DFT results

Q: What does DFT (r2SCAN) give for Mn₂CoPb in F-43m, no. 216?
A: The formation energy per atom is 0.22 eV per atom.

Q: What does TM give for AgCdSeF in P4/nmm, no. 129?
A: The atomic volume is 17.2 Å³/atom.

Q: What does DFT (r2SCAN) give for K₂Li₄SbAs in Pmm2, no. 25 (+0.75% biaxial strain in the (001) plane)?
A: The median optical transition energy is 3.972 eV, the E(ε) − E(0) is 0.216 meV/atom and the mean biaxial stress (tension positive) is 0.392 GPa.

Task: estimate the DFT (r2SCAN) result for Cd₂Zn₅S₇ in R3m, no. 160.
Answer: atomic volume 21.1 Å³/atom

Q: What does r2SCAN+D3(BJ) give for C₁₄H₁₂O₈S₄ in P-1, no. 2 (at 4.5 GPa) (remark: doubtful)?
A: The orientationally averaged effective hole mass (harmonic average) is 2.576 m₀.

Q: What does DFT (PBEsol) give for Zr2CuAu3 in P4mm?
A: The density of states within about 0.2 eV of the Fermi energy is 0.529 states/eV per atom.

Q: What does r2SCAN+D3(BJ) give for C₁₀H₈Br₂Cl₂Bi₂Pt in P-1, no. 2?
A: The formation energy per atom is 0.09 eV per atom.

Task: estimate the DFT-LDA result for In₂Ga₂Al₃P₇ in R3m, no. 160.
Answer: calculated E_gap 0.99 eV

Q: What does PET-OMat-S (machine-learned potential) give for CsTl₂TaSe₄ in I-42m, no. 121?
A: The bulk elastic modulus is 16 GPa.

Q: What does DFT (PBEsol) give for In3Al2P5 in C2/m (+2.4% biaxial strain in the (001) plane)?
A: The density of states within about 0.2 eV of the Fermi energy is 0.454 states/eV per atom, the E(ε) − E(0) is 9.319 meV/atom and the mean biaxial stress (tension positive) is 3.303 GPa.

Task: estimate the GLLB-SC result for SiSSe in P21/c (-2% uniaxial strain along [001]).
Answer: calculated minimum direct band gap 4.918 eV

Q: What does BEEF-vdW give for Ga₇AlTeSe₇ in P3m1, no. 156 (+1% uniaxial strain along [1-100], other dimensions held)?
A: The calculated E_gap is 0.64 eV.

Task: estimate the BLYP result for TiTaNiCu2 in P4/nmm.
Answer: calculated E_gap 0.00 eV

In the lab, unstrained AgAlS2 (P3m1) shows a volume of 18.14 Å³/atom (diffraction).
Task: estimate the PET-OMat-S (machine-learned potential) result for silver aluminum disulfide in P3m1, no. 156 (+1% uniaxial strain along [11-20]) (remark: doubtful: this method may have relaxed the cell to another structure than the given one).
Answer: atomic volume 19.0 Å³/atom

In the lab, CV2 (Pbcn) shows a = 4.57, b = 5.742, c = 5.026 Å (diffraction, on the paper's own axes). In the lab, unstrained CV2 (Fe2N type, P63/mmc) shows a density of 5750 kg/m³, or 5.75 g/cm³.
Q: What does DFT (r2SCAN) give for CV2 in Pbcn (+2% uniaxial strain along [100])?
A: The unit-cell edge length a is 4.605 Å, the b-axis length is 5.692 Å, the unit cell dimension c is 5.002 Å, the theoretical density is 5.770 g/cc, the nearest-neighbor distance averaged over all atoms is 2.007 Å and the d_min(V–first shell) is 2.007 Å.

Task: estimate the DFT-LDA result for Ta2WFe in P4/mmm (no spin).
Answer: density of states within about 0.4 eV of the Fermi energy 0.800 states/eV per atom and energy relative to the ferromagnetically initialized state 8.43 meV per Fe atom

In the lab, LaCuOTe (P4/nmm) shows a band gap of 2.4 eV (powder, optical measurement).
Task: estimate the GW (G₀W₀@HSE06) result for LaCuOTe in P4/nmm.
Answer: calculated E_gap 2.46 eV

Task: estimate the rVV10 result for copper(I) dicyanamide in Cmcm, no. 63.
Answer: me* 0.38 m₀

Q: What does PBEsol+DMFT give for Ti₆Al₂O in Fm-3m, no. 225 (on the lattice of Ti6In2O)?
A: The calculated E_gap is 0.00 eV.

Q: What does DFT (PBEsol) give for BaSrPt in P4/nmm (remark: doubtful)?
A: The nearest-neighbor distance averaged over all atoms is 3.088 Å and the unit cell dimension c is 7.951 Å.

Task: estimate the DFT (r2SCAN) result for BaYMn₄P₄ in P4/mmm, no. 123 (at 1.5 GPa) (remark: doubtful).
Answer: mL (most magnetic element) 0.023 μB

Q: What does TM give for RuAsTe in P2₁, no. 4?
A: The orientationally averaged effective hole mass (harmonic average) is 0.808 m₀.

Q: What does hybrid DFT (HSE06) give for ilmenite-type zinc metasilicate in R-3, no. 148?
A: The me* is 0.36 m₀.

Task: estimate the DFT (PBEsol) result for MoRu₅Si₄ in P4/mmm, no. 123.
Answer: lowest Γ-point phonon frequency excluding acoustic modes (imaginary reported as negative) 50.64 cm⁻¹

Task: estimate the DFT (r2SCAN) result for Cd₇Se₆Te in R3m, no. 160.
Answer: unit-cell edge length a 4.383 Å, unit cell dimension c 75.14 Å, theoretical density 5.533 g/cc and nearest-neighbor distance averaged over all atoms 2.667 Å

Task: estimate the SevenNet-0 (machine-learned potential) result for Y₃C₂ in R-3m, no. 166.
Answer: shear modulus (VRH average) 25.86 GPa, Hill-averaged Young's modulus 68.65 GPa, C11 147.5 GPa, C12 49.28 GPa, C13 35.85 GPa and C33 84.59 GPa

Q: What does PET-MAD-S 1.6 (machine-learned potential) give for Pd₂TeSeS₂ in P1, no. 1 (P1 order with 44% unlike pairs)?
A: The aggregate shear-wave velocity VS is 1.836 km s⁻¹ and the elastic-constant Debye temperature TD is 213.6 K.

Q: What does DFT (r2SCAN) give for Ti₄Mn in I4/m, no. 87?
A: The theoretical density is 5.248 g/cc, the nearest-neighbor distance averaged over all atoms is 2.542 Å, the unit-cell edge length a is 7.182 Å, the unit cell dimension c is 3.023 Å and the mean distance between the titanium site and the 14 closest atoms is 2.934 Å.

Task: estimate the HSE06+D3 result for W₂MoSe₆ in P-6m2, no. 187 (+0.75% biaxial strain in the (0001) plane) (remark: doubtful).
Answer: me* 0.65 m₀

Q: What does MACE-MPA-0 (machine-learned potential) give for Ti₂Nb₃CrN₆ in P3m1, no. 156?
A: The atomic volume is 10.0 Å³/atom.

Task: estimate the DFT (r2SCAN) result for Cd₂HgZnSe₄ in Imm2, no. 44.
Answer: orientationally averaged effective hole mass (harmonic average) 0.166 m₀ and relative energy vs. Amm2 ordering -1.829 meV/atom

Task: estimate the vdW-DF3-opt1 result for In₇Te in Fm-3m, no. 225.
Answer: atomic volume 27.3 Å³/atom